Simulation summary

MoSSe [Pnma], nanosheet, 2 layers | HSE06@PBE | calculated band gap: 1.73 eV; vs observed: MoSSe (P3m1): optical gap 1.68 eV (film, 1 layer, photoluminescence)